Calculated properties

## BN in No. 190
HSE06 results
theoretical direct band gap: 5.40 eV
expt.: BN (hexagonal layered, P63/mmc): smallest direct gap = 6.36 eV (film, 300 K, photocurrent excitation spectroscopy)

## Li₃CuGa₄S₈ (lithium copper gallium sulfide) in No. 81
r2SCAN results
enthalpy of formation: -1.07 eV atom⁻¹

## Ni₇GaO₁₂ (nickel gallium oxide) in No. 146
r2SCAN results
remark: the magnetic order is undecided
net spin moment: 0.05 Bohr magnetons per atom

## Ge₃Na₃O₁₄Si₂Ta in No. 150
DD-r2SCANH with spin-orbit coupling results
lowest direct band-to-band transition energy minus band gap in DD-r2SCANH: 0.21 eV

## Hf₂NbWC₄ (hafnium niobium tungsten carbide) in No. 194
r2SCAN results
atomic volume: 11.5 Å³ per atom

## PbCu₂O₃ (lead copper oxide) in No. 59
HSE06 results
net spin moment: 0.00 Bohr magnetons per atom

## Fe₂GaB₂ (iron gallium boride) in No. 141
r2SCAN results
D_calc: 7.38 g/cm3
energy of cohesion: 5.05 eV atom⁻¹
electronic density of states at the Fermi level N(EF): 0.21 per eV per atom

## LiB4N4 in C2/m, (201) surface
r2SCAN+rVV10 results
surface formation energy: 0.40 J/m2

## CaScHf3N5 in C2/m, (11-2) surface
r2SCAN results
surface formation energy: 1.38 J/m2

## galena (PbS) in Fm-3m
HSE06 results
theoretical band-gap energy: 0.83 eV
expt.: band gap = 0.41 eV (direct)

## GdPPd₁₅Se₃₁ in No. 1
r2SCAN+rVV10 results
B0: 43 GPa

## Ti₃ReO (titanium rhenium oxide) in No. 63, (130)-oriented surface
r2SCAN results
surface formation energy: 1.95 J/m2

## GeS₂ in No. 137
r2SCAN+rVV10 results
enthalpy of formation: -0.37 eV atom⁻¹
expt.: GeS2 (phase not stated): formation enthalpy = -125.4 kJ/mol (298 K)

## InAlN₂ (indium aluminum nitride) in No. 33, (120)-oriented surface
r2SCAN+rVV10 results
surface formation energy: 2.08 J/m2

## Cs₂ZrSnTe₄ (cesium zirconium tin telluride) in No. 13, (10-1)-oriented surface
r2SCAN+rVV10 results
ionization energy: 3.57 eV

## C₃₃Si₃₁ in No. 215
r2SCAN results
net spin moment: 0.00 Bohr magnetons per atom